Simulation summary

According to the Boltzmann equation for a metal (on r²SCAN's electron-phonon coupling, with PBEsol's spin-orbit correction), Y₅TeS₅ [C2/m] has an electron MFP at 300 K (r²SCAN, incl. SOC correction if any) of 5.6 nm, a phonon contribution to the electrical resistivity at 300 K at the r2SCAN level, with any spin-orbit coupling (SOC) correction included of 38.69 μΩ-cm, a ρ(300 K) for 8 nm × 8 nm wire (r2SCAN, SOC-corrected where applicable) of 44.4 μΩ-cm, an electron Drude lifetime τD at T = 300 K from r2SCAN, with spin–orbit correction if any of 7.8 fs, a resistivity anisotropy ρ_max/ρ_min (r2SCAN, with any spin-orbit correction) of 1.66 and a phonon-limited resistivity at 300 K along the most conductive direction (r2SCAN, with any spin-orbit correction) of 31.37 μΩ-cm.

At the the Boltzmann equation for a metal (on r²SCAN's electron-phonon coupling, with PBEsol's spin-orbit correction) level, Sc2TiRe3 [R-3m] shows an electron MFP at 300 K (r²SCAN, incl. SOC correction if any) of 5.1 nm, a phonon contribution to the electrical resistivity at 300 K at the r2SCAN level, with any spin-orbit coupling (SOC) correction included of 24.86 μΩ-cm, a ρ(300 K) for 8 nm × 8 nm wire (r2SCAN, SOC-corrected where applicable) of 30.6 μΩ-cm, an electron Drude lifetime τD at T = 300 K from r2SCAN, with spin–orbit correction if any of 12.0 fs, a resistivity anisotropy ρ_max/ρ_min of 2.24 and a phonon-limited resistivity along the most conductive direction at 300 K of 20.28 μΩ-cm.

According to the Boltzmann equation for a metal (on r²SCAN's electron-phonon coupling, with PBEsol's spin-orbit correction), ZrSi2-type HfSi₂ has an electron MFP at 300 K (r²SCAN, incl. SOC correction if any) of 13.2 nm, a phonon contribution to the electrical resistivity at 300 K of 18.28 μΩ-cm, a ρ(300 K) for 8 nm × 8 nm wire (r2SCAN, SOC-corrected where applicable) of 30.5 μΩ-cm, an electron Drude lifetime τD at T = 300 K from r2SCAN, with spin–orbit correction if any of 18.0 fs, a resistivity anisotropy ρ_max/ρ_min (r2SCAN, with any spin-orbit correction) of 3.17 and a phonon-limited resistivity at 300 K along the most conductive direction (r2SCAN, with any spin-orbit correction) of 12.90 μΩ-cm. Measurements on it find a resistivity of 50 μΩ cm (295 K).

According to the Boltzmann equation for a metal (on r²SCAN's electron-phonon coupling, with PBEsol's spin-orbit correction), Y₃IrO [Cmcm] has an electron MFP at 300 K (r²SCAN, incl. SOC correction if any) of 4.0 nm, a phonon contribution to the electrical resistivity at 300 K of 94.05 μΩ-cm, a ρ(300 K) for 8 nm × 8 nm wire (r2SCAN, SOC-corrected where applicable) of 79.0 μΩ-cm, an electron Drude lifetime τD at T = 300 K from r2SCAN, with spin–orbit correction if any of 11.8 fs, a resistivity anisotropy ρ_max/ρ_min (r2SCAN, with any spin-orbit correction) of 4.41 and a phonon-limited resistivity at 300 K along the most conductive direction (r2SCAN, with any spin-orbit correction) of 63.47 μΩ-cm.

According to phonons alone in r²SCAN, at 300 K, VRu₄Ga₃ [I4/mmm] has an electron MFP at 300 K (r²SCAN, incl. SOC correction if any) of 6.6 nm and a phonon contribution to the electrical resistivity at 300 K at the r2SCAN level, with any spin-orbit coupling (SOC) correction included of 19.93 μΩ-cm.

According to the Boltzmann equation for a metal (on r²SCAN's electron-phonon coupling, with PBEsol's spin-orbit correction), Sc₂Mg₃Os [P4/mmm] has an electron MFP at 300 K (r²SCAN, incl. SOC correction if any) of 16.5 nm, a phonon contribution to the electrical resistivity at 300 K of 10.24 μΩ-cm, a ρ(300 K) for 8 nm × 8 nm wire (r2SCAN, SOC-corrected where applicable) of 19.8 μΩ-cm, an electron Drude lifetime τD at T = 300 K from r2SCAN, with spin–orbit correction if any of 21.2 fs, a resistivity anisotropy ρ_max/ρ_min (r2SCAN, with any spin-orbit correction) of 1.30 and a phonon-limited resistivity at 300 K along the most conductive direction (r2SCAN, with any spin-orbit correction) of 8.66 μΩ-cm.

According to phonons alone in r²SCAN, at 300 K, Ti₃ZnN [Cmcm] has an electron MFP at 300 K (r²SCAN, incl. SOC correction if any) of 3.4 nm and a phonon contribution to the electrical resistivity at 300 K at the r2SCAN level, with any spin-orbit coupling (SOC) correction included of 44.02 μΩ-cm.

At the phonons alone in r²SCAN, at 300 K level, Nb₃B₂ [P4/mbm] shows an electron MFP at 300 K (r²SCAN, incl. SOC correction if any) of 17.5 nm and a phonon contribution to the electrical resistivity at 300 K of 8.96 μΩ-cm. In the lab, it shows a resistivity of 45 μΩ cm (300 K).

According to phonons alone in r²SCAN, at 300 K, La3ZnO [Imma] has an electron MFP at 300 K (r²SCAN, incl. SOC correction if any) of 2.6 nm and a phonon contribution to the electrical resistivity at 300 K of 96.78 μΩ-cm.

At the the Boltzmann equation for a metal (on r²SCAN's electron-phonon coupling, with PBEsol's spin-orbit correction) level, W₃Al [Pm3̄n] shows an electron MFP at 300 K (r²SCAN, incl. SOC correction if any) of 6.0 nm, a phonon contribution to the electrical resistivity at 300 K of 23.23 μΩ-cm, a ρ(300 K) for 8 nm × 8 nm wire (r2SCAN, SOC-corrected where applicable) of 44.4 μΩ-cm, an electron Drude lifetime τD at T = 300 K from r2SCAN, with spin–orbit correction if any of 10.0 fs, a resistivity anisotropy ρ_max/ρ_min (r2SCAN, with any spin-orbit correction) of 1.00 and a phonon-limited resistivity at 300 K along the most conductive direction (r2SCAN, with any spin-orbit correction) of 23.23 μΩ-cm.

At the the Boltzmann equation for a metal (on r²SCAN's electron-phonon coupling, with PBEsol's spin-orbit correction) level, Hf₄TiN₅ [R3̄m] shows an electron MFP at 300 K (r²SCAN, incl. SOC correction if any) of 3.7 nm, a phonon contribution to the electrical resistivity at 300 K at the r2SCAN level, with any spin-orbit coupling (SOC) correction included of 22.81 μΩ-cm, a ρ(300 K) for 8 nm × 8 nm wire (r2SCAN, SOC-corrected where applicable) of 31.2 μΩ-cm, a Drude transport lifetime τtr at T = 300 K of 3.95 fs, a resistivity anisotropy ρ_max/ρ_min (r2SCAN, with any spin-orbit correction) of 1.07 and a phonon-limited resistivity at 300 K along the most conductive direction (r2SCAN, with any spin-orbit correction) of 22.34 μΩ-cm.

According to phonons alone in r²SCAN, at 300 K, CaCu₅ [P6/mmm] has an electron MFP at 300 K (r²SCAN, incl. SOC correction if any) of 18.1 nm and a phonon contribution to the electrical resistivity at 300 K at the r2SCAN level, with any spin-orbit coupling (SOC) correction included of 5.77 μΩ-cm.

At the phonons alone in r²SCAN, at 300 K level, Y₂MgSi₂ [P4/mbm] shows an electron MFP at 300 K (r²SCAN, incl. SOC correction if any) of 10.3 nm and a phonon contribution to the electrical resistivity at 300 K of 33.59 μΩ-cm.

According to phonons alone in r²SCAN, at 300 K, rock-salt ScAs [Fm-3m] has an electron MFP at 300 K (r²SCAN, incl. SOC correction if any) of 29.6 nm and a phonon contribution to the electrical resistivity at 300 K at the r2SCAN level, with any spin-orbit coupling (SOC) correction included of 18.31 μΩ-cm.

According to the Boltzmann equation for a metal (on r²SCAN's electron-phonon coupling, with PBEsol's spin-orbit correction), Sc₂SbS [Pnma] has an electron MFP at 300 K (r²SCAN, incl. SOC correction if any) of 8.4 nm, a phonon contribution to the electrical resistivity at 300 K at the r2SCAN level, with any spin-orbit coupling (SOC) correction included of 43.84 μΩ-cm, a ρ(300 K) for 8 nm × 8 nm wire (r2SCAN, SOC-corrected where applicable) of 65.4 μΩ-cm, an electron Drude lifetime τD at T = 300 K from r2SCAN, with spin–orbit correction if any of 22.3 fs, a resistivity anisotropy ρ_max/ρ_min of 2.80 and a phonon-limited resistivity along the most conductive direction at 300 K of 33.55 μΩ-cm.

At the phonons alone in r²SCAN, at 300 K level, Zr4CN [I41md] shows an electron MFP at 300 K (r²SCAN, incl. SOC correction if any) of 4.2 nm and a phonon contribution to the electrical resistivity at 300 K of 42.62 μΩ-cm.

At the phonons alone in r²SCAN, at 300 K level, V₂ZnC MAX phase shows an electron MFP at 300 K (r²SCAN, incl. SOC correction if any) of 5.6 nm and a phonon contribution to the electrical resistivity at 300 K of 57.02 μΩ-cm.

At the phonons alone in r²SCAN, at 300 K level, Ti₂InN MAX phase shows an electron MFP at 300 K (r²SCAN, incl. SOC correction if any) of 6.7 nm and a phonon contribution to the electrical resistivity at 300 K at the r2SCAN level, with any spin-orbit coupling (SOC) correction included of 33.65 μΩ-cm.

According to the Boltzmann equation for a metal (on r²SCAN's electron-phonon coupling, with PBEsol's spin-orbit correction), Ta₆RhAu [Pm3̄] has an electron MFP at 300 K (r²SCAN, incl. SOC correction if any) of 2.2 nm, a phonon contribution to the electrical resistivity at 300 K at the r2SCAN level, with any spin-orbit coupling (SOC) correction included of 116.55 μΩ-cm, a ρ(300 K) for 8 nm × 8 nm wire (r2SCAN, SOC-corrected where applicable) of 141.4 μΩ-cm, a Drude transport lifetime τtr at T = 300 K of 5.87 fs, a resistivity anisotropy ρ_max/ρ_min (r2SCAN, with any spin-orbit correction) of 1.00 and a phonon-limited resistivity at 300 K along the most conductive direction (r2SCAN, with any spin-orbit correction) of 116.55 μΩ-cm.

According to phonons alone in r²SCAN, at 300 K, NbNi₄P₂ [P4₂/mnm] has an electron MFP at 300 K (r²SCAN, incl. SOC correction if any) of 3.3 nm and a phonon contribution to the electrical resistivity at 300 K of 55.51 μΩ-cm.

At the phonons alone in r²SCAN, at 300 K level, CaPdIn₂ [Cmcm] shows an electron MFP at 300 K (r²SCAN, incl. SOC correction if any) of 10.7 nm and a phonon contribution to the electrical resistivity at 300 K at the r2SCAN level, with any spin-orbit coupling (SOC) correction included of 15.81 μΩ-cm.

According to the Boltzmann equation for a metal (on r²SCAN's electron-phonon coupling, with PBEsol's spin-orbit correction), PaPdGa₅ [P4/mmm] has an electron MFP at 300 K (r²SCAN, incl. SOC correction if any) of 11.4 nm, a phonon contribution to the electrical resistivity at 300 K of 20.25 μΩ-cm, a ρ(300 K) for 8 nm × 8 nm wire (r2SCAN, SOC-corrected where applicable) of 29.5 μΩ-cm, an electron Drude lifetime τD at T = 300 K from r2SCAN, with spin–orbit correction if any of 19.7 fs, a resistivity anisotropy ρ_max/ρ_min (r2SCAN, with any spin-orbit correction) of 3.09 and a phonon-limited resistivity at 300 K along the most conductive direction (r2SCAN, with any spin-orbit correction) of 15.68 μΩ-cm.

At the phonons alone in r²SCAN, at 300 K level, B2 RuAl [Pm-3m] shows an electron MFP at 300 K (r²SCAN, incl. SOC correction if any) of 8.8 nm and a phonon contribution to the electrical resistivity at 300 K at the r2SCAN level, with any spin-orbit coupling (SOC) correction included of 6.77 μΩ-cm.

According to phonons alone in r²SCAN, at 300 K, Nb₃B₃C [Cmcm] has an electron MFP at 300 K (r²SCAN, incl. SOC correction if any) of 8.0 nm and a phonon contribution to the electrical resistivity at 300 K at the r2SCAN level, with any spin-orbit coupling (SOC) correction included of 29.77 μΩ-cm.